Simulation summary

| Formula | Space group | Case | Theory | Volume [Å³/atom] | measured |
|---|---|---|---|---|---|
| ordered ZnS0.8Se0.2 | #119 | - | r2SCAN | 20.1 | - |
| Er7Mn4C9 | #12 | - | PBE | 14.6 | - |
| BAl3As4 | #38 | Imm2 configuration | PET-OMat-S (machine-learned potential) | 21.1 | - |
| hcp Al | P63/mmc | - | vdW-DF-C09 | 16.5 | Al (Fm-3m): volume 16.60 Å³/atom (diffraction) |
| InGa2AlS6 | Cm | - | PBEsol | 19.8 | - |
| Ba4Ni6WO16 | I-4m2 | - | PBE+U | 18.2 | - |
| Hf3TiN2 | Amm2 | +2.4% uniaxial strain along [001] | PBE | 14.9 | - |
| La2FeAlO6 | #148 | -3% axial strain in the [0001] direction | SevenNet-0 (machine-learned potential) | 11.6 | - |